LiAlSe2 (lithium aluminum diselenide) (space group No. 166), neutral aluminum vacancy, 28-site supercell by PBE+D2 -> calculated largest eigenvalue gap in the neighborhood of the Fermi level 1.617 eV, calculated gap between the highest occupied and lowest unoccupied levels 0.000 eV [observed: undoped LiAlSe2 (Pna21): band gap 3.6 eV (powder, optical band gap)]